- monoclinic Sc3Ga2AlN6 (Cm), (100) plane strained biaxially by -0.8%: DFT-PBE (remark: without LO-TO splitting) highest Γ-point phonon frequency 733 1/cm
- hexagonal AuNiSn2 (P-6m2), (0001) plane strained biaxially by -3.6%: DFT-PBE perpendicular strain ε⊥ along the (0001) normal 4.342 %
- tetragonal Mg2TiMnO6 (P4/mmm): WC (remark: not the ground state; doubtful) average DOS within approximately ±0.2 eV of the Fermi level 0.068 states/eV per atom, spin polarization near the Fermi level 57.90 %
- trigonal NbWS2Se2 (P3m1): PBE+D3(BJ) ΔEf -0.86 eV atom⁻¹
- cubic tin(IV) sulfide (Fd-3m): DFT-r2SCAN static k value 12.6; vs experiment: SnS2 (P-3m1): static permittivity 6.2 (along c)
- HfNbO4 (P-4m2), +1.5% uniaxial strain along [100], other dimensions held: PET-OMat-S (machine-learned potential) energy difference ΔE with respect to the unstrained lattice 2.690 meV/atom, stress along the uniaxial loading direction (positive for tension) 5.099 GPa
- hexagonal indium monosulfide (P6_3/mmc), wurtzite-type initial configuration: PBE+D3(BJ) ρ 4.496 g/cm^3, mean nearest-neighbour (NN) spacing 2.752 Å, cell parameter a 4.771 Å, unit cell dimension c 5.505 Å, minimum distance from In to any other atom 2.752 Å; vs experiment: InS (Pnnm): density 5.18 g/cm³
- orthorhombic LiMo3O4 (Cmmm), at a pressure of 20 GPa: DFT-PBE average DOS within approximately ±0.2 eV of the Fermi level 0.431 states/eV per atom
- tetragonal Mg4CBr4 (I4/mmm): DFT (LDA) computed band gap 0.81 eV
- tetragonal Sr2TiRuO6 (I4/m), (001) plane strained biaxially by +0.8%: MACE-MPA-0 (machine-learned potential) mean atomic volume 12.6 Å^3/atom
- tetragonal ordered Cd0.5Zn0.5O (P4/mmm): DFT (LDA) ΔEf -1.09 eV atom⁻¹
- hexagonal Ta2NbC3 (P-62c): DFT-PBEsol ΔEf -0.12 eV atom⁻¹
- In3AlGa2P6 (P31m), +2% biaxial strain in the (0001) plane: optB86b-vdW computed minimum direct band gap 0.834 eV
- Al5P4As (Imm2), -1% uniaxial strain along [100]: WC hole eff. mass (directional harmonic avg.) 0.432 m₀, energy difference ΔE with respect to the unstrained lattice 0.795 meV/atom, stress along the uniaxial loading direction (positive for tension) -1.212 GPa
- orthorhombic titanium monosilicide (Cmmm), at a pressure of 7.5 GPa: DFT-PBEsol cell parameter a 3.584 Å, unit cell dimension b 3.999 Å, unit cell dimension c 3.750 Å, ρ 4.692 g/cm^3, mean nearest-neighbour (NN) spacing 2.594 Å, shortest center-to-vertex distance in the Si coordination polyhedron 2.594 Å; vs experiment: TiSi (Pnma) at ambient pressure: density 4.21 g/cm³ (X-ray)
- rhombohedral ScGa2AlSe6 (R3): DFT-PBEsol lowest optical phonon frequency at Γ (imaginary shown as negative) 60.71 1/cm